First-principles data

* monoclinic C₈H₇Cl₄N₂O₂ in P2₁/m: r2SCAN+D3(BJ) a 3.759 Å, b-axis lattice constant 16.48 Å, cell length c 8.801 Å, ρ 1.891 g/cm3, mean nearest-neighbor separation 1.269 Å, β angle of the conventional unit cell 100.8 degrees; vs observed: a = 3.793, b = 16.716, c = 8.855 Å (single crystal, 100 K, single-crystal X-ray diffraction, on the paper's own axes)